{"formula": "CaCdSn", "sg": "P63/mmc", "xc": "PBEsol", "B_0 [GPa]": 44}
{"formula": "cubic MgSn₃N₄", "sg": "No. 221", "xc": "HISS+SOC", "B_0 [GPa]": 187}
{"formula": "SrPbW2Se8", "sg": "I-4", "xc": "PET-MAD-S 1.6 (machine-learned potential)", "B_0 [GPa]": 33}
{"formula": "monoclinic Ni₂Pd₈Ga", "sg": "No. 12", "xc": "PET-OMat-S (machine-learned potential)", "B_0 [GPa]": 164}
{"formula": "tetragonal La₁₂Sn₃Al", "sg": "No. 123", "xc": "PBEsol", "B_0 [GPa]": 47}
{"formula": "tetragonal Sr₂NiO₃Br", "sg": "No. 129", "case": "lattice parameters set to Sr₂NiO₃Cl values", "xc": "PET-OMat-S (machine-learned potential)", "B_0 [GPa]": 73}
{"formula": "cubic Mn₃Sn", "sg": "No. 223", "xc": "HSE06", "remark": "not the ground state", "B_0 [GPa]": 61, "experimental value": "Mn3Sn (hexagonal kagome, antiferromagnetic, P63/mmc): bulk modulus 64.5 GPa (single crystal, 300 K, resonant ultrasound spectroscopy)"}
{"formula": "orthorhombic ordered CdS₀.₆Te₀.₄", "sg": "No. 44", "xc": "PET-OMat-S (machine-learned potential)", "B_0 [GPa]": 44}